formula  symmetry  case  method  remark  result  observed
tetragonal InMg₂Rh₃  No. 123  -  r²SCAN+D3(BJ)-ATM  -  density of states within about 0.4 eV of the Fermi level 0.434 states/eV per atom  -
rhombohedral WB₂  No. 166  -  HISS  -  density of states within about 0.4 eV of the Fermi level 0.112 states/eV per atom  -
cubic GaCoMnMo  No. 216  -  DFT-PBEsol  -  density of states within about 0.4 eV of the Fermi level 0.846 states/eV per atom; spin polarisation near the Fermi level 37.59 %; largest spin moment on one atom 0.764 μB  -
tetragonal VZn₂S₄  No. 82  -  optB88-vdW  -  density of states within about 0.4 eV of the Fermi level 0.311 states/eV per atom; spin polarisation near the Fermi level 95.96 %; largest spin moment on one atom 1.076 μB  -
Au4CuIn  Cmmm  -  r²SCAN+SOC  -  density of states within about 0.4 eV of the Fermi level 0.286 states/eV per atom  -
tetragonal AlWNbTa  No. 123  4 + 4 superlattice  DFT-PBEsol  doubtful: the k-mesh, or the interpolation on it, may be too coarse  density of states within about 0.4 eV of the Fermi level 0.682 states/eV per atom  -
orthorhombic PtSnZr₂  No. 38  3 + 3 superlattice  DFT-PBEsol  -  density of states within about 0.4 eV of the Fermi level 0.683 states/eV per atom  -
orthorhombic TaTeSe₃  No. 40  -  DFT-HSE06  -  density of states within about 0.4 eV of the Fermi level 0.230 states/eV per atom  -
L10 NiCo  No. 123  1 + 1 superlattice  DFT-PBEsol  -  density of states within about 0.4 eV of the Fermi level 1.172 states/eV per atom; spin polarisation near the Fermi level -69.94 %; largest spin moment on one atom 1.650 μB; magnetocrystalline anisotropy (positive for an easy axis) 0.081 meV/atom; magnetocrystalline anisotropy per volume (positive for an easy axis) 1.247 MJ/m³; orbital moment of the most magnetic element 0.082 μB  Co0.5Ni0.5 (alloy, Fm-3m): magnetic anisotropy constant = -0.0108 MJ/m³ (293 K, K1; composition in %); NiCo (alloy, Fm-3m): ordered moment = 1.8 μB (for Co, neutron diffuse scattering)
tetragonal CdAuSc  No. 123  -  DFT-PBEsol  -  density of states within about 0.4 eV of the Fermi level 0.531 states/eV per atom  -
L12 TiIr3  Pm-3m  -  DFT (LDA)  -  density of states within about 0.4 eV of the Fermi level 0.695 states/eV per atom  -
FeMoCoPt  P4/nmm  1 + 1 superlattice  LAK  -  density of states within about 0.4 eV of the Fermi level 0.640 states/eV per atom; spin polarisation near the Fermi level -23.53 %; largest spin moment on one atom 3.239 μB  -